Computed values

Within rev-vdW-DF2, Pt3 Se4 Te2 (space group P3m1) (+2% equibiaxial strain in (0001)) is found to have a density of states within about 0.2 eV of the Fermi level of 0.341 states/eV per atom and a mean in-plane stress, positive in tension of 3.137 GPa. Within PBEsol, Pb4 S1 Se2 Te1 (space group C2/m) is found to have a volume of 28.7 Å³ per atom. zinc-blende HfC (+1.5% [001] uniaxial strain) was studied in PET-OMat-S+D3(BJ) (machine-learned potential), where its energy relative to the unstrained cell equals 0.793 meV/atom and its uniaxial stress, positive in tension equals 1.242 GPa. Within PBE, Fe2 O6 Pb1 Zr1 (space group R3) (+2% [0001] uniaxial strain) is found to have a net moment of 0.00 μB per atom. Within PBEsol, Al3 As2 In1 P2 (space group I2_12_12_1) is found to have an energy relative to the Pmm2 order of -4.493 meV/atom. O4 Ta1 Ti1 (space group Cmmm) (-2% [010] uniaxial strain) was studied in PBE, where its net moment equals 0.12 μB per atom. Ba2 O6 Pb1 W1 (space group I4/m) (using the Ba2CaWO6 cell parameters) was studied in PBEsol, where its theoretical band gap equals 1.44 eV. Nb1 S2 (space group P-3m1) was studied in LDA, where its elastic constant C13 equals 15.40 GPa, its elastic constant C33 equals 70.73 GPa, its elastic constant C44 equals 27.75 GPa and its Poisson's ratio (Hill average) equals 0.191. Within PBE+D3(BJ), Hf1 Pt1 Te6 V1 (space group P3m1) ((0001)-plane biaxial strain: +1.5%, cell clamped out of plane) is found to have a density of states within about 0.2 eV of the Fermi level of 0.517 states/eV per atom, a spin polarisation near the Fermi level of 52.97 %, a largest spin moment on one atom of 1.703 μB, an energy relative to the unstrained cell of 4.512 meV/atom and a mean in-plane stress, positive in tension of 1.815 GPa. tetragonal TlInTe2 (space group I4/mcm) was studied in PBE (remark: doubtful: it includes the strain energy of another functional's geometry), where its energy of formation equals -0.36 eV per atom. Within rVV10, Pt1 S4 Zr1 (space group C2/m) (+0.8% [001] uniaxial strain) is found to have a hole mass (harmonic mean over directions) of 0.824 m_e, an energy relative to the unstrained cell of 0.279 meV/atom and a uniaxial stress, positive in tension of 0.573 GPa. Within PET-OMat-S (machine-learned potential), C2 Hf1 Si1 (space group P3m1) is found to have an elastic constant C44 of 13.35 GPa and a Poisson's ratio (Hill average) of 0.371. CaHfCo5Ni5 (space group Cmm2) (-2.4% uniaxial strain along [010]) was studied in LDA, where its longest distance from Hf to its first shell of neighbours equals 3.033 Å and its mean transverse strain equals 0.782 %. Within PBEsol, Hf3 N6 Nb1 Ti2 (space group Amm2) is found to have a volume of 10.7 Å³ per atom. Within r2SCAN, Co3 O4 (space group Fd-3m) (remark: not the ground state) is found to have a largest spin moment on one atom of 2.537 μB. Experimentally, it has an ordered moment of 3.26 μB (spinel, powder, for Co, 4.2 K, neutron diffraction). Within HSE06@PBE, a 2D sheet of O3 Si1 Sn1 is found to have an ionization potential of 6.33 eV.